| Compound | Space group | Case | Method | Remark | Result | measured |
|---|---|---|---|---|---|---|
| bismoclite (BiOCl) | - | ultrathin sheet, 2L | PBEsol+D3(BJ) | - | electron affinity (EA) 4.92 eV | - |
| Ca₂InN | Cmcm | (001)-oriented surface, 12.5 Å thick | vdW-DF-cx | - | E_vac − E_F 3.31 eV | - |
| MgSnO2 | P21/m | (010) surface, 5.3 Å film | LDA | - | ionization potential 4.76 eV | - |
| ordered Sn₀.₅₆₂₅Si₀.₄₃₇₅ | Cm | - | PET-OMat-S+D3(BJ) (machine-learned potential) | - | bulk modulus B_0 52 GPa | - |
| NbWS₃Se | P1 | neutral Nb antisite on the W site (next to 3 S and 3 Se), vs. pure elements, 24 atoms/cell | PET-OMat-S (machine-learned potential) | doubtful: it includes the strain energy of another functional's geometry | defect formation enthalpy ΔH_f -0.42 eV | - |
| MgF₂ | Pa3̄ | - | PET-OMAD-S (machine-learned potential) | - | atomic volume 10.1 A^3/atom | MgF2 (P42/mnm): volume = 10.73 Å³/atom (diffraction) |
| PdSbSe | P213 | (001) surface, 6.3 Å film | r²SCAN+rVV10 | doubtful: it includes the strain energy of another functional's geometry | E_surf 0.71 J m-2 | - |
| ordered In₀.₅Al₀.₅Sb | R3m | S-on-Sb substitution (next to 3 Al and 1 In), sublattice concentration 1/14 | LDA | doubtful: it includes the strain energy of another functional's geometry | substitution energy E_sub -0.31 eV | - |
| Sb | - | slab cut parallel to the (112̄0) plane, ~9 Å thick | PBE | doubtful | DOS within ~0.2 eV of E_F 0.197 states/eV per atom | - |
| CoFe | Cmmm | (100)-oriented surface, 7.0 Å thick | r2SCAN | - | calculated band gap E_g 0.00 eV | bulk CoFe (phase not stated): band gap = 0 eV (metallic, no gap) |
| In2O3 | Pbcn | (100) surface, 11.9 Å film | vdW-DF-C09 | - | ionization potential 5.95 eV | In2O3 (Ia-3): ionisation energy = 8.15 eV |
| ordered TiMo₀.₅W₀.₅Si₄ | C222 | - | PET-OMAD-S (machine-learned potential) | - | ΔH_f -0.58 eV atom⁻¹ | - |
| ordered MoSSe₀.₅Te₀.₅ | P3m1 | Al-on-Mo substitution (site 4 of 4), sublattice concentration 1/12 | r²SCAN+rVV10 | - | lattice parameter along the a axis 3.322 Å; unit-cell parameter c 25.72 Å; ⟨d_NN⟩ (dopant site, 6-fold coordination) 2.477 Å; atomic volume change ΔΩ/Ω_0 0.362 % | - |
| ordered Ga₀.₅Al₀.₅As | P3m1 | neutral Al vacancy (site 1 of 4), 48-atom supercell | r2SCAN | doubtful: the moment doesn't fit the electron count, so bands are partly filled on this k-mesh | cell spin magnetic moment 2.108 μ_B; largest atomic spin magnetic moment 0.302 μ_B | - |
| Au₅CuSn₆ | R3̄ | - | r2SCAN | - | atomic volume 22.3 A^3/atom | - |
| PtNiSi₂ | Pmn2₁ | (100)-oriented surface, 5.3 Å thick | PBE | - | E_vac − E_F 4.67 eV | - |
| RuPdSi₄ | R3̄m | neutral Ru vacancy, 24-atom supercell | PBEsol | - | mean outward displacement of first-shell atoms from the defect site -0.186 Å; largest displacement of a host atom 1.375 Å | - |
| MnFeO3 | R3c | - | r2SCAN | not the ground state | ΔH_f -1.81 eV atom⁻¹ | - |
| GeSi₅ | I4̄m2 | (100)-oriented surface, film thickness: 5.8 Å, termination: H | PBE | - | ionization potential 4.73 eV | - |
| FeNiB₂ | Pmn2₁ | (010)-oriented surface, 10.1 Å thick | LDA | doubtful | mean nearest-neighbour distance 1.927 Å; vertical distance between the film's topmost and bottommost nuclei 8.973 Å; shortest interatomic distance 1.799 Å | - |
| In2GeSiO7 | Cm | neutral O vacancy (site 4 of 5), 33-atom cell | PBEsol | - | calculated largest gap near E_F 2.160 eV; calculated energy of the lowest unoccupied state relative to the highest occupied state 2.160 eV | - |
| face-centered cubic Au | - | (001)-oriented surface, 8.3 Å thick | r2SCAN | - | mean nearest-neighbour distance 2.906 Å; vertical distance between the film's topmost and bottommost nuclei 6.140 Å; shortest interatomic distance 2.906 Å | - |
| CdZn2S2Se | I-4m2 | (100) surface, 7.9 Å film | HSE06@PBE | - | ionization potential 6.53 eV | - |
| BiSeI | Pnma | (010)-oriented surface, 4.2 Å thick | HSE06 | - | calculated band gap E_g 2.62 eV | bulk BiSeI (Pnma): band gap = 1.29 eV (powder, diffuse reflectance) |
| NaCl-type YBi | - | (001)-oriented surface, 6.3 Å thick | revPBE | doubtful | DOS within ~0.2 eV of E_F 0.113 states/eV per atom | - |
| Au₂Ge₂Te₅ | P3̄m1 | (112̄0)-oriented surface, 8.4 Å thick | PBE | - | E_surf 0.25 J m-2 | - |
| Janus PtSSe | - | ultrathin sheet, 2L | LDA | doubtful | ionization potential 5.90 eV | - |
| wurtzite CdS | - | - | HSE06@PBE | - | calculated E_g^dir 2.112 eV | band gap = 2.42 eV |
| MnPd₂Li | Fm3̄m | (110)-oriented surface, 4.3 Å thick | r2SCAN | - | net magnetization 1.20 Bohr magnetons per atom | - |
| C | - | substitutional P impurity in a sheet, sublattice concentration 1/32 | HSE06 | doubtful: the result may have an error that comes from the set-up or the analysis | largest atomic spin magnetic moment 0.106 μ_B | - |
| monoclinic Ni₃Se₄ | - | (001)-oriented surface, 5.3 Å thick | SevenNet-l3i5 (machine-learned potential) | - | E_surf 0.63 J m-2 | - |
| Ag | C2/m | neutral monovacancy (site 2 of 2), vs. pure elements, 27 atoms/cell | r2SCAN | doubtful | defect formation enthalpy ΔH_f 0.77 eV | - |